DFT results

Within r2SCAN+rVV10, monoclinic PdTe2 (C2/m, #12) is found to have an elastic stiffness C11 of 119 GPa, an elastic stiffness C12 of 53.7 GPa, an elastic stiffness C13 of 56.1 GPa, an elastic stiffness C22 of 122 GPa, an elastic stiffness C23 of 57.0 GPa and an elastic stiffness C33 of 85.6 GPa.
orthorhombic NbAsPCl13 (Cmc2_1, #36) was studied in r2SCAN+rVV10, where its V/N equals 27.7 Å^3/atom.
Within DFT-r2SCAN, cubic MnCrMoTi (F-43m, #216) is found to have a d(log moment)/d(log volume) of 5.39 and an inverse volume compressibility of 199 GPa.
Within DFT-r2SCAN, triclinic Ga3Ba3N5 (P-1, #2) is found to have a hull distance of 26 meV/atom, a cohesive energy of the solid of 4.19 eV/atom and a ρ_calc of 6.15 g/cm3. As measured, Ga3Ba3N5 (monoclinic, C2/c) has a density of 6.004 g/cm³ (calculated from X-ray cell).
Ta4VMn5 (P4/mmm) was studied in DFT-r2SCAN, where its unsigned on-site spin magnetic moment (V, w/ SOC) equals 1.88 μ_B and its total spin magnetic moment with spin-orbit coupling equals 1.61 μB per formula unit.
orthorhombic Pd3CaAs (Imma, #74) was studied in DFT-r2SCAN, where its main component Vzz of the EFG tensor at Ca equals 1.39 ×10²¹ V/m², its Ca-site field-gradient asymmetry parameter equals 0.95, its magnitude of e²qQ/h at the Ca site equals 1.37 MHz, its position of the highest-frequency peak in the calcium NQR spectrum equals 0.265 MHz, its main component Vzz of the EFG tensor at As equals 4.51 ×10²¹ V/m² and its As-site field-gradient asymmetry parameter equals 0.18.
Within DFT-HSE06, rhombohedral ZrDy3Cs3S8 (R-3m, #166) (remark: 4f levels left out) is found to have a calculated VBM–CBM gap of 2.64 eV.
Within DFT-r2SCAN, tetragonal Mn3P2 (P-4m2, #115) is found to have a shortest Mn–P distance of 2.39 Å.
Within DFT-r2SCAN, orthorhombic HfZnMgO4 (Imma, #74) is found to have a V/N of 11.6 Å^3/atom.
TiSb2 (I4/mcm) was studied in DFT-r2SCAN, where its shear modulus μ equals 55.3 GPa, its Young's modulus equals 139 GPa, its lateral contraction ratio ν equals 0.26, its ρ_calc equals 7.44 g/cm3, its inverse volume compressibility equals 93.7 GPa and its A^U equals 0.34. Measurements on it find a bulk modulus of 91 GPa (CuAl2-type, resonant ultrasound spectroscopy).
BaSrHg4 (P6/mmm) was studied in DFT-r2SCAN, where its resistivity–mean free path product along the worst axis equals 22.1 ×10⁻¹⁶ Ω m².
Within DFT-HSE06, MgNi2O4 (P-1) is found to have a calculated VBM–CBM gap of 2.03 eV.
Na2LiP (P63/mmc) was studied in DFT-r2SCAN, where its r2SCAN gap without SOC equals 1.39 eV.
Within DFT-r2SCAN, monoclinic IrCuS2 (P2/m, #10) is found to have a shortest Cu–S distance of 2.16 Å and a shortest Ir–S distance of 2.37 Å.
Within DFT-r2SCAN, orthorhombic Al10Mn2Hf (Cmcm, #63) is found to have a V/N of 15.3 Å^3/atom.
Within r2SCAN+rVV10 shifted to the HSE06 gap, monoclinic Y2CeNa3Se6 (C2/m, #12) is found to have a direct absorption edge (α = 1 μm⁻¹) of 3.17 eV, a calculated blueshift of the absorption onset from the bandgap of 0.43 eV, a direct absorption edge (α = 10 μm⁻¹) of 5.23 eV, a direct contribution to the absorption coefficient at 589 nm of 0.00 per μm and a maximum theoretical PV efficiency for a 0.5-micrometer-thick absorber (direct absorption only) of 1.8 %.